Calculated properties

According to PBEsol, Ba2CoWO6 [Fm-3m] has a calculated VBM–CBM gap of 0.0 eV. In the lab, Ba2CoWO6 (Fm-3m) shows a band gap of 2.46 eV (powder, diffuse reflectance).

At the HSE06 level, V2MoOs [Fm-3m] shows a calculated VBM–CBM gap of 0.0 eV.

According to HSE12s, the (110) surface of Ba5Zn4Ga [P4/mmm] (8.5 Å film) has a calculated VBM–CBM gap of 0.0 eV.

At the r2SCAN+D3(BJ)-ATM level, the (1 0 0) face of SrSeO3 [Pnma] (thickness t = 6.2 Å) shows a calculated VBM–CBM gap of 4.9 eV.

According to HSE06, the (110) surface of BaAg2SiSe2Te2 [Fmm2] (3.6 Å film) has a calculated VBM–CBM gap of 2.5 eV.

At the r²SCAN level, the (11-20) face of Cr4GeC2As [P-6m2] (thickness t = 5.9 Å) shows a calculated VBM–CBM gap of 0.0 eV.

At the HSE06 level, the (10-10) face of Pt6FeV2 [P-62m] (thickness t = 6.4 Å) (remark: not the ground state) shows a calculated VBM–CBM gap of 0.0 eV.

At the PBEsol level, the (0001) surface of Sc4RhNi2 [R-3m] (21.6 Å film) shows a calculated VBM–CBM gap of 0.0 eV.

According to HSE06, a thin (001)-oriented layer of Cr2TeO6 (≈9 Å thick, O → S substitution at the outermost O sites) has a calculated VBM–CBM gap of 0.3 eV.

According to TM, the (1 0 0) face of PtRh2Ru [I-4m2] (thickness t = 9.5 Å) has a calculated VBM–CBM gap of 0.0 eV.

At the r²SCAN level, a thin (110)-oriented layer of Ag3Pt2 (approximately 9 Å thick, {210} in cubic notation) shows a calculated VBM–CBM gap of 0.0 eV.

According to r²SCAN, the (101) surface of Ba3Mg2Zn [P4/mmm] (11.7 Å film) has a calculated VBM–CBM gap of 0.0 eV.